GGA-PBEsol run on CoCu [P-6m2], (11-20) surface, 8.6 Å film finished: mean nearest-neighbour distance = 2.368 angstrom, film thickness (nucleus to nucleus) = 7.380 angstrom, shortest nearest-neighbor distance = 2.280 angstrom
r²SCAN run on ordered Ta0.5Nb0.5N [P-6, hexagonal] finished: formation energy per atom = -1.4 eV per atom
LDA run on hexagonal close-packed nickel, (0001) facet, film 18.1 angstroms in thickness finished: net magnetization = 0.6 μB per atom
GGA-PBEsol run on cobalt metal (Co), film, in (001) orientation,, thickness ≈ 14 Å, Fe substituted for the outermost Co finished: mean nearest-neighbour distance = 2.436 angstrom, out-of-plane distance between the outermost atoms = 12.18 angstrom, shortest interatomic distance between a substituted site and the remainder of the film = 2.485 angstrom
GGA-PBE run on CdSnTe3 [R3m, rhombohedral], (11-20) facet, film 4.4 angstroms in thickness finished: electron affinity = 4.0 eV
GGA-PBE run on VSiC2 [P3m1, trigonal], In_Si center (site 2 of 2), 1 of 8 replaced (remark: doubtful: the average over energy may be far from the value at the Fermi level itself, and can even change the other way) finished: DOS near EF (about ±0.4 eV) = 0.434 states/eV per atom
LDA run on diamond-cubic germanium [Fd-3m, cubic] finished: volume = 22 Å³/atom [expt.: volume = 22.64 Å³/atom (298 K, diffraction)]
r²SCAN run on NiCuAl [Imm2, orthorhombic], (0 1 0) facet, film 5.0 angstroms in thickness finished: vacuum work function = 4.4 eV
GGA-PBEsol run on ordered ZrSTe0.75Se0.25, 2D sheet (remark: doubtful) finished: vacuum work function = 5.1 eV
GGA-PBEsol run on Sn2GeSi9 [P31m], neutral Si vacancy (next to 1 Ge, 1 Si and 2 Sn), 36-atom cell, from the pure elements (remark: doubtful) finished: defect formation energy = 1.3 eV
LDA run on orthorhombic disilver sulfate, (0 1 0) facet, film 8.5 angstroms in thickness finished: E_vac − E_VBM = 6.3 eV
optB88-vdW run on ordered W0.5Mo0.5S1.25Se0.75 [Cm, monoclinic], 2D sheet, 1-layer-thick film (remark: doubtful) finished: E_vac − E_VBM = 5.5 eV
r2SCAN+rVV10 run on Hf6O [P-31c, trigonal], P_O center, 1 of 6 replaced (remark: doubtful: it includes the strain energy of another functional's geometry) finished: substitution energy = 4.3 eV
GGA-PBE run on TaVMoO8, 2D sheet (remark: doubtful) finished: E_vac − E_VBM = 8.9 eV
r2SCAN+D3(BJ) run on Hf3SSe2Te3 [P3m1], Cl substituting for Te (site 2 of 3), 8.33% Cl finished: DOS near EF (about ±0.4 eV) = 0.244 states/eV per atom
r²SCAN run on Mo4S6TeSe, sheet finished: average electron effective mass = 0.48 mₑ